Computed values

r²SCAN+rVV10 gives SrNaGe2O6 (space group Fm-3m, #225) an E_form of -2.02 eV/atom. In the lab, Ge0.5Si0.5 (alloy, amorphous) shows an optical gap of 1.43 eV (film, hydrogenated a-Si,Ge:H, about 50 at.% Ge, magnetron sputtered, Tauc plot). HSE06 gives zinc blende Ge0.5Si0.5 (space group F-43m, #216) a theoretical VBM–CBM gap of 1.10 eV. the Boltzmann equation for a metal (r²SCAN, scaled by Ziman's formula, with PBEsol's spin-orbit correction) gives Zn5Au5Ca2 (space group Pmmm, #47) a Ziman resistivity ρe-ph at T = 77 K (r²SCAN plus SOC correction, if any) of 4.74 μΩ·cm. In the lab, Nb2O5 (P2/m) shows a shear modulus of 58.5 GPa (polycrystal, 295 K, sonic resonance). In the lab, Nb2O5 (phase not stated) shows a Young's modulus of 180 GPa (298 K). r²SCAN predicts that R-Nb2O5 has a shear modulus of elasticity of 55 GPa and an elastic modulus of 148 GPa. r²SCAN gives Ga2AgSi2AsP4 (space group P21, #4) a magnetic moment per atom of 0.00 μB per atom. r²SCAN predicts that Ti2Ge (space group P-62m) has an E_form of -0.67 eV/atom. r²SCAN gives MgCu2K3F9 (space group P4/nbm, #125) a shear modulus of elasticity of 38 GPa and an elastic modulus of 96 GPa. linear response in r²SCAN gives InPtDy (space group P-62m, #189) a λ of 0.74. r²SCAN predicts that RhNa4H4 (space group I4/m, #87) has a magnetic moment per atom of 0.00 μB per atom. r²SCAN predicts that AlVFe2 (space group Fm-3m, #225) has a shear modulus of elasticity of 164 GPa and an elastic modulus of 400 GPa. a learned potential gives Sn2Ba6NBr (space group P21/c, #14) a MLIP-relaxed energy of the most stable alternative polymorph from a structure search relative to the MLIP-relaxed crystal of 21 meV per atom. r²SCAN predicts that Al2Pd2Ba (space group I4/mmm, #139) has an average interband ε2 from 800 to 2500 nm of 26.2, an average C_abs/V of a small sphere in water (λ = 700–1350 nm) of 4.7 μm² per μm³ and an average C_abs/V of a small sphere in water (λ = 400–700 nm) of 40.3 μm² per μm³.